hexagonal cesium magnesium chloride, (11$\bar{2}$0) slab, thickness t = 11.2 Å / HSE06@PBE / calculated band gap E$_{g}$: 5.85 eV; vs experiment: bulk CsMgCl3 (P63/mmc): band gap 8.5 eV